Computed values

r2SCAN+D4 run on CsH2I (Pmmn) finished: cell volume per atom = 31.0 Å3/atom
LDA (VWN) run on Mg4CuGa (I422) finished: DOS within ~0.2 eV of EF = 0.375 states/eV per atom
PBEsol run on BaScAgSe3 (Cmcm) finished: compression modulus = 53 GPa
rVV10 run on CdHg3O4 (Pm), -1% biaxial strain in the (010) plane finished: min. optical phonon freq. at Γ (imag. as negative) = -55.32 cm⁻¹
r²SCAN run on Rb2PbCd2Se4 (C2/m), +2% uniaxial strain along [010] (remark: without LO-TO splitting) finished: ω_max(Γ) = 199 cm⁻¹
HSE06+D3(BJ) run on HfPt3S8 (P-3m1), on the lattice of TiPt3S8 finished: theoretical Eg = 0.34 eV
LDA run on Ag3In2Ge (P6/mmm) finished: theoretical Eg = 0.00 eV
PBEsol run on InAlN2 (P3m1), -0.8% uniaxial strain along [1-100] (remark: without LO-TO splitting) finished: ω_max(Γ) = 709 cm⁻¹
r²SCAN run on Cd3HgMn2Te6 (P3m1) (remark: not the ground state; without LO-TO splitting) finished: ω_max(Γ) = 197 cm⁻¹
MACE-MPA-0 (machine-learned potential) run on Ba2Er2O5 (C2/m) finished: G_Hill = 42.44 GPa, modulus of elasticity (Hill average) = 111.7 GPa, νH = 0.316, longitudinal wave speed cL in a polycrystal = 4.656 km s⁻¹, transverse acoustic velocity vT in polycrystalline form = 2.416 km s⁻¹, θD from the mean sound velocity = 310.2 K
r²SCAN run on BaSr2S3 (Immm) (remark: doubtful) finished: me* = 0.43 m_e
PBEsol run on CsLiMnTe2 (I-4m2), +1.6% biaxial strain in the (001) plane, other dimensions held (remark: not the ground state; without LO-TO splitting) finished: ω_max(Γ) = 314 cm⁻¹
PBEsol run on Cs3H2F (Fmmm) finished: average ε∞ = 3.027, long-wavelength refractive index n∞ averaged over polarisation directions = 1.740
WC run on CrMoPd8 (P4/m) (remark: not the ground state) finished: DOS within ~0.2 eV of EF = 0.931 states/eV per atom, spin polarisation of the electronic states near the Fermi level = 14.76 %, largest on-site spin moment = 2.764 Bohr magnetons
mBEEF run on TiTa2Mo5 (I4/mmm) (remark: doubtful: the average over energy may be far from the value at the Fermi level itself, and can even change the other way) finished: DOS within ~0.2 eV of EF = 0.716 states/eV per atom
PBEsol+D3(BJ) run on GeSbTe3 (R-3) (remark: doubtful: differences from other cells or methods may come from unequal k-meshes, smearings or other settings) finished: min. optical phonon freq. at Γ (imag. as negative) = 47.04 cm⁻¹
r²SCAN run on TaW2B6 (R-3m), -0.5% uniaxial strain along [11-20] finished: DOS within ~0.2 eV of EF = 0.284 states/eV per atom, E_strained − E_unstrained = 0.308 meV atom⁻¹, σ_uniaxial (tensile > 0) = -2.465 GPa
r²SCAN run on Cs2Na2SeTe (P4mm) finished: static dielectric constant ε0 = 8.3
SCAN+rVV10 run on SrAg5 (P6/mmm), +1.5% biaxial strain in the (11-20) plane finished: cell volume per atom = 21.4 Å3/atom [experiment: unstrained SrAg5 (P6/mmm): volume 21.47 Å³/atom (diffraction)]
EV93 run on Li2NiO2 (P-3m1) finished: largest on-site spin moment = 1.566 Bohr magnetons
LDA run on CsCaSbBr6 (P312) finished: compression modulus = 9 GPa
PBEsol run on rock-salt SrO (Fm-3m), +1% uniaxial strain along [110] (remark: without LO-TO splitting) finished: ω_max(Γ) = 210 cm⁻¹ [experiment: unstrained SrO (Fm-3m): highest zone-centre phonon 224 cm⁻¹]
r2SCAN+rVV10 run on SnGe3S4 (Pm) finished: min. Sn–1NN distance = 2.605 Å, longest center-to-vertex distance in the Sn coordination polyhedron = 2.651 Å
HSE06 run on CoRh3Si8 (P422) finished: cell volume per atom = 13.3 Å3/atom
HSE06 run on Ba2SrMgO (P4/mmm) finished: theoretical Eg = 0.00 eV
r²SCAN run on TaW4Nb (P-3m1) finished: E_form = -0.07 eV atom⁻¹
HSE06 run on RuPSe (P21/c), at 3 GPa finished: theoretical minimum direct band gap = 1.635 eV
AM05 run on InGa3As4 (Pmm2), +1% biaxial strain in the (010) plane finished: theoretical Eg = 0.00 eV [experiment: In0.25Ga0.75As (alloy, F-43m): band gap 1.18 eV (film, strained on GaAs, optical measurement)]
MACE-MPA-0 (machine-learned potential) run on V3GeS8 (Immm) finished: E_form = -0.54 eV atom⁻¹
OFR2 run on LaAuPd2 (R3m) finished: E_form = -0.65 eV atom⁻¹
LAK run on LuRuSn (P4/nmm) finished: E_form = -0.54 eV atom⁻¹
PBEsol run on Si3C (Pmn21), -1.5% biaxial strain in the (100) plane finished: theoretical Eg = 0.00 eV